r2SCAN meta-GGA run on beta-WB [Cmcm, No. 63], at 5 GPa finished: density of states within about 0.2 eV of the Fermi energy = 0.365 states/eV per atom, mean carrier speed at the Fermi energy = 7.126 10⁵ m/s, melting temperature T_m = 2864 K; vs observed: WB (β, Cmcm) at ambient pressure: melting point = 2800 °C, or 3073 K
AM05 run on Bi2FeAlO6 [R3], +2.4% biaxial strain in the (11-20) plane finished: largest single-site spin moment (m_max) = 3.929 μ_B
HSE03 run on ErTlSe₂ [R-3m, No. 166] finished: magnetization M = 0.75 μ_B/atom
PET-OMat-S (machine-learned potential) run on TiO₂-II [Pbcn, No. 60] finished: mean atomic volume = 10.5 Å3/atom; vs observed: TiO2 (P42/mnm): volume = 10.39 Å³/atom (diffraction)
MACE-MPA-0 (machine-learned potential) run on ScTaO₄ [P-4m2, No. 115] finished: mean atomic volume = 10.8 Å3/atom
PET-MAD-S 1.6 (machine-learned potential) run on SrSnPb2 [P4/mmm], at 1.5 GPa finished: mean atomic volume = 29.6 Å3/atom
rev-vdW-DF2 run on SnGeSeTe, sheet, +1.6% uniaxial strain along a shortest lattice vector, other dimensions held finished: E(ε) − E(0) = 1.315 meV/atom, 2D uniaxial stress σ (positive in tension) = 1.199 N/m
PET-OMAD-S+D3(BJ) (machine-learned potential) run on InScO3 [P63/mmc], at 3 GPa finished: lowest ω_opt(Γ) (< 0 if imaginary) = 70.19 cm⁻¹